Computed values

Formula	Space group	Theory	Remark	Volume [Å³ per atom]	expt.
orthorhombic CdMnTe2	Pmn21, No. 31	PET-OMat-S (machine-learned potential)	not the ground state	34.1	-
monoclinic HfZrBr4Cl4	P2, No. 3	PET-MAD-S 1.6+D3(BJ) (machine-learned potential)	-	29.9	-
tetragonal ordered Sn0.5Ge0.5O2	P-421m, No. 113	GGA-PBE	-	11.2	-
orthorhombic NiSi	Pmmn, No. 59	PET-OMAD-S (machine-learned potential)	-	11.3	NiSi (Pnma): volume 12.09 Å³/atom (diffraction)
HfTiO4	P-421m	GGA-PBE	-	11.7	-
Ge-IV	-	Tersoff (force field)	-	21.0	Ge (Fd-3m): volume 22.63 Å³/atom (diffraction)
wurtzite CdTe	P63mc	bond-order (force field)	-	34.1	CdTe (F-43m): volume 34.01 Å³/atom (diffraction)
ScIn3C3	P-6m2	GGA-PBEsol	-	17.5	-
alpha-Al2O3	R-3c	rigid-ion Morse (force field)	-	8.3	volume 8.47 Å³/atom (300 K, diffraction)
cubic BaCa3Ti4O12	Im-3m, No. 229	GGA-PBE	-	12.1	-
trigonal CaCd2P2	P-3m1, No. 164	r²SCAN	-	22.5	volume 22.28 Å³/atom (diffraction)
CaGeSi	R3m	PET-OMat-S (machine-learned potential)	-	23.5	-
monoclinic Na3LiGe8N12	Cm, No. 8	PET-OMat-S (machine-learned potential)	-	12.3	-
Sn3GeTeSe3	Cm	GGA-PBEsol	-	26.8	-
monoclinic In4Al2Ga2S3Se5	Pm, No. 6	r²SCAN+rVV10	-	26.0	-
triclinic Si2AsP3O14	P1, No. 1	GGA-PBE	-	10.1	-
NiO	Fm-3m	GGA-PBEsol	-	8.7	volume 9.11 Å³/atom (diffraction)
rhombohedral CdZnSn2O6	R3, No. 146	r²SCAN	-	12.2	-
trigonal CdMg5Se6	P3m1, No. 156	r²SCAN+D4	-	26.5	-
orthorhombic Al3P2As	Imm2, No. 44	PBE+D3(BJ)	-	21.3	-
monoclinic ordered Sn0.5Ge0.5Se2	P21/c, No. 14	GGA-PBEsol	-	25.8	-
cubic Ge7C	P-43m, No. 215	rSCAN	-	19.8	-
monoclinic Ca4Li7Al	P2/m, No. 10	SevenNet-0 (machine-learned potential)	-	26.5	-
monoclinic Nb2OSi	C2, No. 5	r²SCAN	-	13.8	-
Ta2O5	Cmmm	PET-OMAD-S (machine-learned potential)	-	13.8	Ta2O5 (Pmmm): volume 12.73 Å³/atom (diffraction)
monoclinic Ga5P3NAs	Cm, No. 8	GGA-PBE	-	19.2	-
monoclinic ordered In0.5Ga0.5N	C2/m, No. 12	PET-OMat-S (machine-learned potential)	-	11.4	-
trigonal CaInAl2As	P3m1, No. 156	PET-OMat-S (machine-learned potential)	-	24.5	-
hexagonal FeCo3	P-6m2, No. 187	CHGNet 0.3.0 (machine-learned potential)	-	10.9	-
Ag3Cu3In2	Pmm2	optB88-vdW	-	17.5	-
tetragonal Fe2CoNi	P4/mmm, No. 123	DFT-LDA	-	10.6	-
TiIrO4	P21/c	GGA-PBEsol	-	10.5	-